Computed values

| Compound | Space group | System | Theory | Remark | Result | observed |
|---|---|---|---|---|---|---|
| α-aluminum(III) oxide | R-3c | Ir_Al defect, minimum-energy configuration at every charge state | DFT-HSE06 | not checked against measurements | (+2/+1) defect level above the top of the valence band 1.10 eV; rate of change with pressure of E_T − E_V for the (+2/+1) level -8 meV/GPa; pressure coefficient of E_C − ε(+2/+1) 60 meV/GPa | - |
| HfO2-on-silicon system with (001) substrate orientation | - | Hf atom (bonded to 5 O at 1.99 to 2.22 Å; 2.0 Å from the defect's centre; 2.6 Å into the amorphous HfO2 from the interface) at an O vacancy (charge +1; spin moment 1 μB; 0.9 Å into the amorphous HfO2 from the interface) in a stack | HSE06 ΔSCF | atoms' shifts narrowly missed their lab check; one small model of the interface; the mean of any spin-split line; includes a move of the unpaired electrons, which photoemission may not show; the frozen core made Hf's shifts 21% too large in test molecules | E_B − ⟨E_B⟩ for Hf 4f (average taken inside the amorphous HfO2 without the defect) 0.05 eV | - |
| ZrGa2-type Al2Ti | - | in the setting with a < b | RPBE | - | cell parameter a 3.9624 Å; unit-cell parameter b 12.2375 Å; lattice parameter c 4.039 Å | a = 3.959, b = 12.094 Å (diffraction, on the paper's own axes) |
| gaseous [AlH2Me]2 | - | - | PBE0-D3(BJ) | - | permanent dipole moment 0.01 D; ε_HOMO -8.07 eV; theoretical HOMO-LUMO separation 7.52 eV; E_ZPE 267.2 kJ/mol; S°(298 K) 366 J/(mol K); harmonic frequency of the mode with the highest IR intensity 1462 cm^-1 | - |
| aqueous [Al(C4H5NO4)(H2O)3]⁺ | - | octahedral, singlet, ligand bound by 1 amine N and 2 carboxyl O; ligand, in any protonation state: iminodiacetate | ωB97M-V/SMD//B3LYP-D4 with no outer waters | - | intrinsic atomic orbital partial charge on aluminum 1.49 e; intrinsic atomic orbital charge on the iminodiacetate ligand -1.15 e; mean IAO fragment charge per aquo ligand 0.22 e; IAO charge on the most positive H 0.457 e | - |
| gaseous ZnEt⁻ | - | singlet, anion of: ethylzinc | ωB97X-D3(BJ) | - | ZPE 1.682 eV; smallest harmonic wavenumber 149 cm^-1; maximum harmonic wavenumber ν̃_max 3054 cm^-1 | - |
| one hydrogen atom replacing silicon in the outermost plane of the silicon-terminated (111) face of TiSi2 in the C54 structure | - | axes a < b < c, H sits at the side of the vacancy, whose formation is included | r2SCAN+rVV10 on rescaled rev-vdW-DF2 geometries | the same calculation in rev-vdW-DF2 missed its lab check on pure metals; the clean surface is partly reconstructed | substitution energy (H taken from gaseous ½ H2, Si returned to solid Si) 0.03 eV; impurity segregation energy, E(this site) − E(same site type 4.4 Å deep) -1.85 eV | - |
| gaseous NbI5 | - | name: niobium pentaiodide | B2GP-PLYP-D3(BJ)//ωB97X-D3(BJ) | not checked against measurements; includes a large, rough spin-orbit shift | vertical ionization potential 8.46 eV | - |
| the reaction N2H4* + O* → NH2NH* + OH* on Mo(110) precovered with 6.2 O per nm² | - | 1.12 nm² cell | harmonic transition-state theory on optB88-vdW//rev-vdW-DF2 | the same calculation in rev-vdW-DF2 missed its lab check on clean surfaces' barriers | log10 of the forward rate constant in s⁻¹ at 200 °C, per site at unit coverages 5.3; log10 of the forward rate constant in s⁻¹ at 300 °C, per site at unit coverages 6.6; log10 of the forward rate constant in s⁻¹ at 400 °C, per site at unit coverages 7.5; log10 of the reverse rate constant in s⁻¹ at 300 °C, per site at unit coverages 2.0 | - |
| CH3O on Ir(211) | - | surface cell area 1.09 nm² | rev-vdW-DF2 | - | coverage-dependent average formation energy per adsorbate, θ = 0.9 nm⁻², relative to CH4, H2O and H2 in the gas phase 0.26 eV; coverage-dependent average formation energy per adsorbate, θ = 1.8 nm⁻², relative to CH4, H2O and H2 in the gas phase 0.28 eV; coverage-dependent average formation energy per adsorbate, θ = 3.7 nm⁻², relative to CH4, H2O and H2 in the gas phase 0.46 eV; coverage-dependent average formation energy per adsorbate, θ = 5.5 nm⁻², relative to CH4, H2O and H2 in the gas phase 0.66 eV; coverage-dependent average formation energy per adsorbate, θ = 7.3 nm⁻², relative to CH4, H2O and H2 in the gas phase 0.80 eV; coverage-dependent average formation energy per adsorbate, θ = 8.2 nm⁻², relative to CH4, H2O and H2 in the gas phase 0.84 eV | - |
| bare tungsten(110) | - | reaction MoOCl4 → MoOCl3* + Cl* at a full inhibitor layer of butylphosphonic acid (bound by BuPO3H2 → PC4H10O3* + ½ H2; 5.4 per nm²), 1.48 nm² periodic slab, gas held at 10 Pa | transition-state theory on r2SCAN+rVV10 | not checked against measurements; each molecule is taken to wait as the bound ion; from a constrained structure, not a true saddle; includes a rearrangement of the surface; the inhibitors move aside, over an unknown barrier; the top may be a constrained point on the way into the layer; with estimated vibrations | log10 of the reverse rate constant in s⁻¹ at 400 °C 11.5 | - |
| amorphous In-Ga-Zn oxide (In:Ga:Zn = 10:1:1) | - | O atom (bonded to 2 In and 1 Ga at 1.80 to 2.22 Å), defect-free, quenched sample 4 | LAK on r2SCAN geometries | such values missed their lab check; a learned potential made the glass; the sign means little, as η is near 1 | NQCC C_Q for ¹⁷O -3.13 MHz | - |